Computed values

| formula | space group | method | volume per atom [Å³ per atom] | experiment |
|---|---|---|---|---|
| BaAuBi | F-43m | vdW-DF-cx | 32.5 | BaAuBi (P63/mmc): volume 31.84 Å³/atom (diffraction) |
| ScAlO3 (scandium orthoaluminate) | P63/mmc, No. 194 | r²SCAN+U | 10.3 | ScAlO3 (Pnma): volume 9.30 Å³/atom (283 K, diffraction) |
| Sr2WO4S | P4/mbm, No. 127 | DFT-r2SCAN | 16.2 | - |
| Zn2MoTc2N6 | Cm, No. 8 | DFT-r2SCAN | 10.9 | - |
| Ti6Ge5 | Ibam, No. 72 | DFT-r2SCAN | 15.9 | volume 16.00 Å³/atom (diffraction) |
| Cu2TaO4 | P-1 | r²SCAN+rVV10 | 13.0 | - |
| Mn3Co2Ge5 | P-3m1, No. 164 | DFT-r2SCAN | 14.9 | - |
| Zr2TiN4 | Pnma | DFT-r2SCAN | 11.4 | - |
| CaV5O7 | P21 | r²SCAN+U | 10.4 | - |
| AuGaGeO5 | Pmma, No. 51 | DFT-r2SCAN | 13.2 | - |
| Y2ZnRuO6 | P21/m, No. 11 | DFT-r2SCAN | 12.4 | - |
| Ti5Si2O | Immm, No. 71 | DFT-r2SCAN | 14.1 | - |